{"compound": "AlGeSe", "space_group": "R-3m", "method": "G0W0 with spin-orbit coupling", "computed band gap [eV]": 1.58}
{"compound": "defect chalcopyrite Ga2HgSe4", "method": "DD-RSH-CAM with spin-orbit coupling", "computed band gap [eV]": 2.08, "experimental value": "band gap = 1.95 eV (single crystal, photoelectric measurements)"}
{"compound": "Cl3KMn", "space_group": "Pnma", "method": "r2SCAN+rVV10", "computed band gap [eV]": 2.99}
{"compound": "K2Se4Zn3", "space_group": "Ibam", "method": "DD-r2SCANH with spin-orbit coupling", "computed band gap [eV]": 3.61, "experimental value": "K2Se4Zn3 (P2/c): band gap = 2.97 eV (powder, diffuse reflectance)"}
{"compound": "LuZnGaO4", "space_group": "R3m", "method": "HSE06", "computed band gap [eV]": 4.07}
{"compound": "PtVO4", "space_group": "I41md", "method": "HSE06", "computed band gap [eV]": 2.09}
{"compound": "CsLiSe2Zn", "space_group": "I-4m2", "method": "G0W0 with spin-orbit coupling", "computed band gap [eV]": 3.52}
{"compound": "BaCd2O3", "space_group": "Immm", "method": "evGW0", "computed band gap [eV]": 1.85}
{"compound": "B3O6Sc", "space_group": "C2", "method": "HSE06", "computed band gap [eV]": 6.24}
{"compound": "AgAlCd2Se4", "space_group": "Pmn2_1", "method": "TASK", "computed band gap [eV]": 2.37}
{"compound": "K2Te3", "space_group": "Pnma", "method": "HSE06", "computed band gap [eV]": 1.26}
{"compound": "Na2S3Zr", "space_group": "C2/m", "method": "HSE06", "computed band gap [eV]": 2.68}
{"compound": "ordered Hg0.25Cd0.75Te", "space_group": "P-43m", "method": "HSE06", "computed band gap [eV]": 1.12, "experimental value": "Hg0.25Cd0.75Te (alloy, F-43m): optical gap = 1.03 eV (film, electrodeposited, annealed at 300 C, optical absorption)"}
{"compound": "ordered Hg0.2Cd0.8Te", "space_group": "R3m", "method": "r2SCAN+rVV10", "computed band gap [eV]": 0.62, "experimental value": "Hg0.2Cd0.8Te (alloy, F-43m): band gap = 1.05 eV (300 K, optical transmission)"}
{"compound": "orthorhombic LaO3Rh", "method": "r2SCANh", "computed band gap [eV]": 1.73, "experimental value": "band gap = 1.6 eV (perovskite, approximate value)"}
{"compound": "CaMo5O8", "space_group": "P21/c", "method": "HSE06", "computed band gap [eV]": 0.75}